Computed values

As measured, K2EuGeSe5 (P21/c) has a band gap of 1.84 eV (monoclinic). At the CAM-B3LYP level, K2EuGeSe5 (P21/c) (on the r2SCAN+rVV10 structure) shows a computed least direct gap of 4.64 eV.
Experiment gives Pr2Te4O11 (C2/c) a volume of 15.30 Å³/atom (diffraction). According to RPBE, Pr2Te4O11 (C2/c) has a volume of 18.5 Å³/atom.
In the lab, GaSb (F-43m) shows a C44 of 43.25 GPa. According to vdW-DF-cx, GaSb (gallium antimonide) has an elastic constant C33 of 77.7 GPa, an elastic constant C44 of 38.3 GPa and an elastic constant C66 of 38.3 GPa.
In experiments on CaTa4O11 (P6322), the band gap is 4.5 eV (optical transmission). According to mBJ, the calcium tantalum oxide CaTa4O11 (P6322) (structure from r2SCAN relaxation) has a computed least direct gap of 5.13 eV.
At the r2SCAN0 level, CoPS3 (cobalt phosphorus trisulfide) (C2/m) shows a Debye temperature of 291 K.
In the lab, CrS (C2/c) shows a formation enthalpy of -155.6 kJ/mol, or -0.8063 eV/atom (monoclinic, 298 K). At the revPBE+D3 level, monoclinic chromium(II) sulfide (remark: D3 may have made this false) shows an energy of formation of -0.82 eV/atom.
In the lab, YSi2 (P6/mmm) shows a volume of 17.53 Å³/atom (diffraction). According to revPBE+D3, hexagonal yttrium disilicide has a volume of 18.1 Å³/atom.
In the lab, Ge3N4 (Fd-3m) shows a bulk modulus of 296 GPa (γ). According to PBE+D3, γ-Ge3N4 (Fd-3m) has a bulk modulus of 225 GPa.
As measured, As2S3 (P21/c) has a band gap of 2.5 eV (monoclinic). At the PBEsol with ACBN0's U's level, orpiment (arsenic trisulfide) (P21/c) (after r2SCAN+rVV10 structural relaxation) shows a computed band gap of 2.09 eV.
At the r2SCAN+rVV10 level, RbY(TeO3)2 (Pnma) shows a cohesive energy of 4.81 eV per atom.
In experiments on TlTaS3 (Pnma), a = 9.228, b = 3.503, c = 14.209 Å (diffraction, on the paper's own axes). At the rev-vdW-DF2 level, the thallium tantalum sulfide TlTaS3 (Pnma) shows a lattice constant a of 9.233 Å, a lattice constant b of 3.501 Å and a lattice constant c of 14.299 Å.
At the BLYP level, ZnCa2Si2O7 (P-421m) shows an energy of formation of -2.85 eV/atom.